DFT results

With HSE, we obtain for LiGaMn2O6 [R3] (spins alternating (0001) planes) a calculated band gap of 2.83 eV.
With HISS, we obtain for the Ta-Cr-Pt compound TaCrPt$_{6}$ [P$\bar{6}$m2] a calculated band gap of 0.00 eV.
With r²SCAN, we obtain for YPd6Sb [P4/mmm] a calculated band gap of 0.00 eV.
Calculations on Cu$_{2}$SrGeS$_{4}$ [I$\bar{4}$2m] with HSE03 yield a calculated band gap of 1.89 eV. Experiment gives Cu2SrGeS4 (trigonal) a band gap of 2.8 eV.
With LDA, we obtain for InB$_{2}$P$_{3}$ [P6$_{3}$/m] a calculated band gap of 0.00 eV.
With PBEsol+DMFT, we obtain for the Pt-Ni compound Pt$_{5}$Ni$_{3}$ [Cmmm] a calculated band gap of 0.00 eV.
Calculations on CaZnPH [P6$_{3}$mc] with HSE yield a calculated band gap of 1.59 eV.
Calculations on antiperovskite Ba$_{3}$SnO (+3% (001) biaxial strain) with HSE yield a calculated band gap of 0.00 eV.
With HSE, we obtain for the Sc-Ir-Cd compound Sc$_{3}$Ir$_{2}$Cd$_{3}$ [P$\bar{6}$2m] a calculated band gap of 0.00 eV.
With r2SCAN+rVV10, we obtain for B20 CoGe [P213] a calculated band gap of 0.00 eV. As measured, CoGe (P213) has a band gap of 0 eV (metallic, no gap).
With SCAN+rVV10, we obtain for the niobium sulfide NbS$_{2}$ [R$\bar{3}$m] (-1% uniaxial deformation along [11$\bar{2}$0]) a calculated band gap of 0.00 eV. Measurements on unstrained NbS2 (2H, P63/mmc) find a band gap of 0 eV (a metal, no gap).
With HSE, we obtain for the barium lanthanum sodium sulfide BaLaNaS$_{3}$ [Cmcm] a calculated band gap of 2.94 eV.
With r²SCAN, we obtain for the tungsten vanadium carbide WV$_{2}$C [Cmcm] (+3% uniaxial deformation along [100]) a calculated band gap of 0.00 eV.
Calculations on the barium copper fluoride BaCuF$_{6}$ [R$\bar{3}$m] with WC yield a calculated band gap of 0.00 eV.
Calculations on CaVNO$_{2}$ [I4/mcm] with GAM yield a calculated band gap of 0.00 eV.
Calculations on the platinum palladium silicide Pt$_{2}$Pd$_{3}$Si$_{4}$ [P3m1] (at the lattice parameters of Pt$_{2}$Ni$_{3}$Si$_{4}$) with HSE (remark: doubtful: it relaxed to a cell whose proportions differ from the given one's by over 8%) yield a calculated band gap of 0.00 eV.